DFT results

## Heusler AlPd2Ti [Fm-3m]
HSE06 results
calculated band gap: 0.00 eV

## Mg4CuGa [I422], +2.4% biaxial strain in the (110) plane
PET-OMAD-S (machine-learned potential) results
volume: 19.2 Å3/atom

## Fe3SnGe [R-3m], spins parallel
AM05 results
net magnetic moment μ: 1.14 μB/atom

## InLiKAs [R3m]
MACE-MPA-0 (machine-learned potential) results
volume: 28.9 Å3/atom

## C8H8N18O8 [P-1], under biaxial strain of +2% in the (001) plane
PBE0 results
calculated band gap: 3.68 eV

## ZrSrSbPO8 [Cm], constrained to the SrZrSbAsO8 lattice
r2SCAN results
electron effective mass: 0.87 m0

## Rh8IrRuV2 [C2/m], +3.6% [100]/[010] shear strain
r2SCAN+SOC results
density of states within about 0.4 eV of the Fermi energy: 0.890 states/eV per atom

## VTaCTe2 [P3m1]
r2SCAN+D3(BJ) results
volume: 18.4 Å3/atom

## Sn5Co2Sc4 [C2/m]
r2SCAN results
formation energy from the elements: -0.47 eV/atom

## GaInCu2Ag2Sc2 [P-4m2]
PET-MAD-S 1.6 (machine-learned potential) results
volume: 16.9 Å3/atom

## Co2Mn2Y [I4/mmm]
vdW-DF2 results
remark: doubtful
net magnetic moment μ: 0.00 μB/atom

## In6N4PAs [P3m1]
optB88-vdW results
formation energy from the elements: -0.03 eV/atom

## Zn8SeS3Te4 [C2]
Stillinger-Weber (force field) results
bulk modulus: 87 GPa

## L10 CoPt [P4/mmm], +3.38% shear strain between [100] and [001]
SOGGA results
net magnetic moment μ: 1.08 μB/atom
experimental value: unstrained CoPt (P4/mmm): net moment 1.2 μB/atom

## PbCo2Mg [P4/mmm]
PBEsol results
formation energy from the elements: 0.25 eV/atom

## NbCo2Al [P4/mmm]
rSCAN results
volume: 12.5 Å3/atom